First-principles data

When La₂Ir₄GeSi₃ [P4̄m2, #115] (-1.2% (001) biaxial strain) is calculated with PET-OMat-S (machine-learned potential), the V/N is 18 Å3/atom. We ran PET-OMat-S (machine-learned potential) on Ti₃Mo₃C₄ [P3m1, #156] and found that its V/N is 12 Å3/atom. We ran HSE06 on UNi2Ge2 [I4/mmm] and found that its V/N is 16 Å3/atom. In experiments on it, the volume is 15.96 Å³/atom (diffraction). When InBi₄Se₇ [P3̄m1, #164] (+1% (0001) biaxial strain) is calculated with r2SCAN+D3(BJ), the V/N is 29 Å3/atom. We ran HSE06 on CaY₂ZrO₆ [R3, #146] and found that its V/N is 14 Å3/atom. When LaNi₂Al₅ [Immm, #71] is calculated with PBEsol, the V/N is 17 Å3/atom. When Mg₂AgO₆Cl [R3, #146] is calculated with r2SCAN, the V/N is 13 Å3/atom. When HfTiW₂Si₄ [Pmmm, #47] is calculated with PBEsol, the V/N is 15 Å3/atom. We ran r2SCAN+D3(BJ) on PbF4 [C2/c] (remark: doubtful: two programs disagree under rVV10) and found that its V/N is 12 Å3/atom. Experiment gives PbF4 (I4/mmm) a volume of 14.48 Å³/atom (diffraction). We ran HSE06 on SrGaSiH [P3m1, #156] and found that its V/N is 19 Å3/atom. In the lab, SrGaSiH (P3m1) shows a volume of 19.00 Å³/atom (diffraction). We ran r2SCAN on Y₄LaIn₃O₁₂ [P1̄, #2] and found that its V/N is 14 Å3/atom. We ran PBEsol on MnRu₂Li [R3̄m, #166] and found that its V/N is 12 Å3/atom. We ran MS-PBEl on InAlTe₃ [Pm3̄m, #221] and found that its V/N is 31 Å3/atom. When Cd3Pb2Se5 [Imm2] is calculated with vdW-DF-cx (remark: doubtful: it relaxed to a cell whose proportions differ from the given one's by over 8%), the V/N is 31 Å3/atom. We ran PET-OMat-S (machine-learned potential) on Mn₃Co₂Ni₇ [Pmmm, #47] (uniaxial strain ε = -2.25% along [100]) and found that its V/N is 11 Å3/atom. We ran PBEsol on Y₂Cu₂Se [P6̄m2, #187] and found that its V/N is 21 Å3/atom.